Simulation summary

[r2SCAN meta-GGA] CrSr₅N₅ [#12]: electron mass (along b) = 0.62 m_e, electron mass (at 6° from the normal to the ab plane) = 0.90 m_e, electron mass (at 6° from a) = 1.6 m_e
[r2SCAN+rVV10] Np₂LiK₂S₆ [#12]: electron mass (along b) = 1.8 m_e, electron mass (along a) = 5.8 m_e
[r2SCAN+rVV10] (H₃O)Ga(H₅O₂)F₅·2H₂O [#7]: electron mass (along b) = 0.53 m_e, electron mass (at 23° from a) = 0.57 m_e, electron mass (at 7° from [101]) = 0.59 m_e
[r2SCAN meta-GGA] Ba5H(BO3)3 [C2221]: electron mass (along c) = 1.0 m_e, electron mass (along a) = 2.1 m_e, electron mass (along b) = 17 m_e
[r2SCAN meta-GGA] BiSrO₃ [#14]: electron mass (at 22° from c) = 0.25 m_e, electron mass (along b) = 0.47 m_e, electron mass (at 22° from the normal to the bc plane) = 0.65 m_e
[r2SCAN+rVV10] HoCsGeSe₃ [#11]: electron mass (along b) = 0.16 m_e, electron mass (at 4° from a) = 2.2 m_e, electron mass (at 4° from the normal to the ab plane) = 23 m_e
[r2SCAN meta-GGA] AuYb₄LiO₈ [#65]: electron mass (along a) = 17 m_e, electron mass (along c) = 21 m_e
[r2SCAN meta-GGA] MgAgYF₆ [#102]: electron mass (in the ab plane) = 0.62 m_e, electron mass (along c) = 0.60 m_e
[r2SCAN+rVV10] C9H7BN10 [P-1]: electron mass (at 9° from [110]) = 5.1 m_e, electron mass (at 3° from [1−10]) = 24 m_e, electron mass (at 3° from the normal to the ab plane) = 36 m_e
[r2SCAN meta-GGA] ordered Hf₀.₅Zr₀.₅O₂ [#65]: electron mass (along a) = 0.62 m_e, electron mass (along c) = 0.72 m_e, electron mass (along b) = 13 m_e
[r2SCAN+rVV10] PtRb₂SeS [#44]: electron mass (along a) = 0.40 m_e, electron mass (along c) = 0.74 m_e, electron mass (along b) = 9.3 m_e
[r2SCAN meta-GGA] AlScCO [#166]: electron mass (in the ab plane) = 0.39 m_e, electron mass (along c) = 1.6 m_e
[r2SCAN meta-GGA] ordered Ba₀.₅Ca₀.₅P₂O₆ [#14]: electron mass (at 7° from the normal to the bc plane) = 0.52 m_e, electron mass (at 7° from c) = 0.54 m_e, electron mass (along b) = 0.55 m_e
[r2SCAN+U+rVV10] FeMnTl₂Cl₆ [#12]: electron mass (at 14° from the normal to the ab plane) = 0.98 m_e, electron mass (along b) = 1.0 m_e, electron mass (at 14° from a) = 1.1 m_e
[r2SCAN meta-GGA] IrPuCaO₆ [#163]: electron mass (in the ab plane) = 1.7 m_e
[r2SCAN+rVV10] phosphorus [#164]: electron mass (in the ab plane) = 0.22 m_e, electron mass (along c) = 0.67 m_e; vs experiment: P (black phosphorus, Cmce): electron mass = 0.103 m_e (single crystal, cyclotron mass, field perpendicular to bc plane, 1.3-3.2 meV, cyclotron resonance); P (orthorhombic black phosphorus, Cmce): electron mass = 0.047 m_e (single crystal, along c, time-resolved ARPES)
[r2SCAN+rVV10] C₁₂H₁₆N₂O₅ [#2]: electron mass (at 18° from b) = 1.8 m_e, electron mass (at 18° from the normal to the bc plane) = 2.6 m_e
[r2SCAN+rVV10] C32H28Co3N6O10 [P-1]: electron mass (at 7° from a) = 3.3 m_e, electron mass (at 7° from the normal to the ac plane) = 7.7 m_e
[r2SCAN+rVV10] Rb2TiSe2S [P-1]: electron mass (at 3° from a) = 4.9 m_e, electron mass (at 6° from [01−1]) = 45 m_e
[r2SCAN meta-GGA] CuMoC₂O₄NH₅ [#2]: electron mass (at 8° from c) = 10 m_e, electron mass (at 18° from b) = 24 m_e
[r2SCAN meta-GGA] CsLiSO3·2H2O [Cm]: electron mass (at 3° from c) = 0.59 m_e, electron mass (along b) = 1.6 m_e, electron mass (at 3° from the normal to the bc plane) = 5.2 m_e
[r2SCAN+rVV10] AlBiSe₃ [#40]: electron mass (along b) = 0.33 m_e, electron mass (along c) = 0.55 m_e, electron mass (along a) = 0.55 m_e
[r2SCAN+rVV10] ZnRa₂Sb₂ [#72]: electron mass (along c) = 0.32 m_e, electron mass (along a) = 0.74 m_e, electron mass (along b) = 1.1 m_e
[r2SCAN meta-GGA] Pd₄TiHf₂Sb₄ [#121]: electron mass (in the ab plane) = 0.82 m_e, electron mass (along c) = 1.9 m_e